Calculated properties

Cr3N (P6322), -4.5% biaxial strain in the (0001) plane, other dimensions held
functional: HSE12s
remark: without LO-TO splitting
highest optical phonon frequency at Γ: 791 cm⁻¹

tetragonal Ga₂Se₃ (gallium(III) selenide) (I4₁md), ε_biax = +2.4% in the (001) plane
functional: DFT-PBEsol
remark: without LO-TO splitting
highest optical phonon frequency at Γ: 293 cm⁻¹

tetragonal MoRu₃Cu₂ intermetallic (P4/mmm)
functional: PET-MAD-S 1.6 (machine-learned potential)
elastic tensor component C44: 138.7 GPa
Poisson's ratio (Voigt–Reuss–Hill average): 0.347
polycrystalline longitudinal sound velocity: 5.314 km s⁻¹
shear sound speed (polycrystalline): 2.574 km s⁻¹
Debye temperature derived from elastic moduli: 363.5 K

trigonal Ni₂CuGa₃ intermetallic (P-3m1), keeping the Ni₂CuAl₃ lattice
functional: PBEsol+DMFT
max. long-lived d moment (PM state): 0.023 Bohr magnetons
instantaneous d-shell moment (maximum over sites): 0.944 Bohr magnetons
quasiparticle mass renormalization: 1.127

fluorite-type SrCl2 (Fm-3m), -4.5% biaxial strain in the (001) plane
functional: DFT-PBEsol
elastic strain energy: 31.92 meV/atom
direction-averaged in-plane stress σip (positive for tension): -4.240 GPa

rhombohedral GePt₂SnTi₂ (R3m)
functional: r2SCAN+D3(BJ)-ATM
wavenumber of the lowest-lying optical phonon at the Brillouin zone centre (negative if imaginary): 83.58 cm⁻¹
mean high-frequency relative permittivity: 17.96
n_avg (long-wavelength limit, mean over directions): 4.238

monoclinic Ba₄NaCuO₆ (barium sodium copper oxide) (C2/m)
functional: DFT-PBEsol
polycrystalline shear modulus in the Voigt-Reuss-Hill approximation: 35.59 GPa
modulus of elasticity (Hill average): 92.48 GPa
largest normal-mode wavenumber at the simulation cell's Brillouin-zone center: 590.9 cm⁻¹
Poisson's ratio (Voigt–Reuss–Hill average): 0.299
polycrystalline longitudinal sound velocity: 4.591 km s⁻¹
shear sound speed (polycrystalline): 2.458 km s⁻¹

cubic PtAgZn₂ intermetallic (Fm-3m)
functional: HISS
wavenumber of the lowest-lying optical phonon at the Brillouin zone centre (negative if imaginary): 103.5 cm⁻¹

tetragonal Co₂GeNi₂Si (P4mm)
functional: DFT-r2SCAN
volume per atom: 11.6 A^3/atom

orthorhombic ZnHg₂Te₃ (zinc mercury telluride) (I2₁2₁2₁)
functional: PET-OMat-S (machine-learned potential)
remark: doubtful: the cell and its end members may not have kept one structure
excess enthalpy over a mechanical mixture of P6422 ZnTe and P6422 HgTe: 9.955 meV/atom

hexagonal Lu₂O₂S (lutetium oxysulfide) (P6₃/mmc)
functional: DFT-HSE06
calculated energy gap: 4.08 eV
measured: Lu2O2S (P-3m1): optical gap = 4.48 eV (at an unstated temperature, by diffuse reflectance, on a powder)

monoclinic GeIn₂MgN₄ (Pm)
functional: DFT-PBEsol
E_form: -0.28 eV/atom

orthorhombic ScAl₂N₃ (scandium aluminum nitride) (Imm2)
functional: r2SCAN+rVV10
calculated energy gap: 2.97 eV

monoclinic AsAuTe₄ (C2/m)
functional: optB88-vdW
remark: doubtful: it includes the strain energy of another functional's geometry
E_form: 0.00 eV/atom

orthorhombic V₄C₃ (vanadium carbide) (Cmmm)
functional: PET-MAD-S 1.6 (machine-learned potential)
polycrystalline shear modulus in the Voigt-Reuss-Hill approximation: 151.1 GPa
modulus of elasticity (Hill average): 372.4 GPa
Poisson's ratio (Voigt–Reuss–Hill average): 0.233
polycrystalline longitudinal sound velocity: 8.660 km s⁻¹
shear sound speed (polycrystalline): 5.112 km s⁻¹
Debye temperature derived from elastic moduli: 786.9 K

rhombohedral MgCd₄Se₅ (magnesium cadmium selenide) (R3m), ε_biax = -2.4% in the (0001) plane
functional: DFT-HSE06
calculated energy gap: 1.70 eV